Calculated properties

AlY3Sb4 (No. 160) was studied in MS-PBEl, where its mean atomic volume equals 39.1 Å3/atom.
chalcopyrite zinc germanium arsenide (No. 122) was studied in HSE, where its mean atomic volume equals 22.8 Å3/atom. In experiments on it, the volume is 22.40 Å³/atom (diffraction).
Ir2VNbO8 (No. 71) was studied in HSE (remark: doubtful), where its mean atomic volume equals 10.7 Å3/atom.
Within GGA-PBEsol, SnAg5 (No. 189) (+1% biaxial strain parallel to (0001)) is found to have a mean atomic volume of 17.8 Å3/atom.
InAl2PAs2 (I-4m2) (-3% uniaxial strain along [110]) was studied in r²SCAN, where its mean atomic volume equals 23.5 Å3/atom.
Within r²SCAN, MgCa2Te3 (No. 164) is found to have a mean atomic volume of 30.4 Å3/atom.
ZnMg3O4 (No. 221) (at p = 15 GPa) was studied in PET-OMat-S+D3(BJ) (machine-learned potential), where its mean atomic volume equals 8.8 Å3/atom.
PdCs2F6 (No. 164) (at p = 5 GPa) was studied in SevenNet-l3i5 (machine-learned potential), where its mean atomic volume equals 16.9 Å3/atom. Experimentally, PdCs2F6 (Fm-3m) at ambient pressure has a volume of 20.25 Å³/atom (diffraction).
Within HSE, NaCu4P3 (R-3m) is found to have a mean atomic volume of 16.2 Å3/atom.
magnesiocoulsonite (V2MgO4) (+0.8% [001] uniaxial strain) was studied in SevenNet-0 (machine-learned potential) (remark: not the ground state), where its mean atomic volume equals 11.2 Å3/atom. In the lab, unstrained V2MgO4 (Fd-3m) shows a volume of 10.66 Å³/atom (diffraction).
HfSnO4 (P21/c) was studied in GGA-PBEsol, where its mean atomic volume equals 12.4 Å3/atom.
RhTlRb2F6 (No. 225) was studied in HSE, where its mean atomic volume equals 19.4 Å3/atom.
Ru3Nb2Ti (No. 123) was studied in r²SCAN, where its mean atomic volume equals 15.3 Å3/atom.
Within optB88-vdW, Al4NiPtRh2 (No. 166) is found to have a mean atomic volume of 13.7 Å3/atom.
Within GGA-PBEsol, Al3RhS6 (No. 148) (+0.8% [0001] uniaxial strain) is found to have a mean atomic volume of 17.3 Å3/atom.
cubic gallium nitride was studied in GGA-PBEsol, where its mean atomic volume equals 11.4 Å3/atom. In experiments on GaN (P63mc), the volume is 11.52 Å³/atom (diffraction).
Within GGA-PBEsol, Al2In3P2Sb3 (No. 160) is found to have a mean atomic volume of 28.5 Å3/atom.
InZnPdRh (No. 35) was studied in optPBE-vdW, where its mean atomic volume equals 15.9 Å3/atom.
Within r2SCAN+SOC, Au2Mg2Sr2Si3Ge (No. 5) is found to have a mean atomic volume of 20.7 Å3/atom.
Within GGA-PBEsol, Rh4Ti2SiGe (No. 65) (+1.5% biaxial strain parallel to (001)) is found to have a mean atomic volume of 13.9 Å3/atom.
Within r2SCAN+SOC, Pd4La2MgLi3 (No. 21) is found to have a mean atomic volume of 20.1 Å3/atom.
Mg3Ga (Pm-3m) was studied in rMS-RPBEl, where its mean atomic volume equals 21.2 Å3/atom.
Within r2SCAN+D3(BJ), Al3InN4 (No. 160) is found to have a mean atomic volume of 11.5 Å3/atom.
Within r²SCAN, GaInAg2O4 (No. 164) is found to have a mean atomic volume of 13.4 Å3/atom.